First-principles data

Task: estimate the r2SCAN result for Sc2MgH6 (P-3m1).
Answer: ΔEf -0.55 eV atom⁻¹

Q: What does r2SCAN+U give for MnTi2O4 (P41)?
A: The ΔEf is -2.86 eV atom⁻¹.

Q: What does r2SCAN give for Rb2Cu3V2S8 (C2)?
A: The ΔEf is -0.95 eV atom⁻¹.

Q: What does r2SCAN+rVV10 give for BiAl2AsO6 (P-3)?
A: The ΔEf is -2.32 eV atom⁻¹.

Task: estimate the r2SCAN result for ThGa2 (P6/mmm).
Answer: ΔEf -0.73 eV atom⁻¹
In experiments on ThGa2 (I41/amd), the formation enthalpy is -165.3 kJ/mol (298.15 K, high-temperature gallium solution calorimetry).

Q: What does r2SCAN give for LiMnCr2O6 (R3)?
A: The ΔEf is -2.21 eV atom⁻¹.

Task: estimate the r2SCAN+U result for NiMnOF2 (P-1).
Answer: ΔEf -2.13 eV atom⁻¹

Task: estimate the HSE06 result for cubic rubidium hexafluorogermanate.
Answer: ΔEf -2.88 eV atom⁻¹

Q: What does PBE give for CeIr2Si (I41/amd)?
A: The ΔEf is -0.98 eV atom⁻¹.

Q: What does r2SCAN give for Lu2CuRuO6 (P21/m)?
A: The ΔEf is -2.39 eV atom⁻¹.

Task: estimate the r2SCAN result for hafnium selenite (Pnnm).
Answer: ΔEf -1.79 eV atom⁻¹

Task: estimate the PBE result for Lu2(CN2)3 (R32).
Answer: ΔEf -0.72 eV atom⁻¹

Q: What does r2SCAN+rVV10 give for BeIn2At4 (Fd-3m)?
A: The ΔEf is -0.29 eV atom⁻¹.

Q: What does r2SCAN0 give for LLF (I41/a)?
A: The ΔEf is -4.12 eV atom⁻¹.

Task: estimate the r2SCAN+rVV10 result for Hf(HPO3)2 (P-3m1).
Answer: ΔEf -2.36 eV atom⁻¹

Task: estimate the r2SCAN+U result for GdFeO3-type TbVO3.
Answer: ΔEf -3.31 eV atom⁻¹

Task: estimate the r2SCAN result for ordered Hf0.5Ti0.5Ni3 (P4/mmm).
Answer: ΔEf -0.45 eV atom⁻¹

Task: estimate the r2SCAN result for CsNaCu2Se2 (P-3m1).
Answer: ΔEf -0.76 eV atom⁻¹

Q: What does r2SCAN give for Fe3N2 (Pnma)?
A: The ΔEf is 0.12 eV atom⁻¹.

Task: estimate the PBE result for lithium perrhenate (F-43m).
Answer: ΔEf -1.93 eV atom⁻¹
As measured, LiReO4 (phase not stated) has a formation enthalpy of -253.4 kcal/mol (298 K).

Q: What does r2SCAN+rVV10 give for ScHO (F-43m)?
A: The ΔEf is -2.43 eV atom⁻¹.

Q: What does r2SCAN+rVV10 give for ordered Hg0.8Cd0.2O (Ama2)?
A: The ΔEf is -0.61 eV atom⁻¹.

Task: estimate the r2SCAN result for VFe2B2 (Pmmn).
Answer: ΔEf -0.48 eV atom⁻¹

Q: What does r2SCAN+rVV10 give for Tl3SbSe3 (R3m)?
A: The ΔEf is -0.41 eV atom⁻¹.

Task: estimate the r2SCAN+D4 result for SiC3H9Cl (P21/m).
Answer: ΔEf -0.37 eV atom⁻¹

Task: estimate the PBE result for CsPb2I2Cl3 (C2/c).
Answer: ΔEf -1.21 eV atom⁻¹

Task: estimate the r2SCAN result for LiCoSbO4 (Imma).
Answer: ΔEf -1.59 eV atom⁻¹

Task: estimate the r2SCAN result for Hf7Zr2Se (P-6m2).
Answer: ΔEf -0.25 eV atom⁻¹

Q: What does r2SCAN+U give for ZnMn2(BO3)2 (P21212)?
A: The ΔEf is -2.27 eV atom⁻¹.

Q: What does PBE give for LiSmSe2 (R-3m)?
A: The ΔEf is -1.68 eV atom⁻¹.

Q: What does r2SCAN give for NaYHg2S4 (C2/m)?
A: The ΔEf is -1.11 eV atom⁻¹.

Task: estimate the r2SCAN result for Sc2Cm4O9 (C2/m).
Answer: ΔEf -3.59 eV atom⁻¹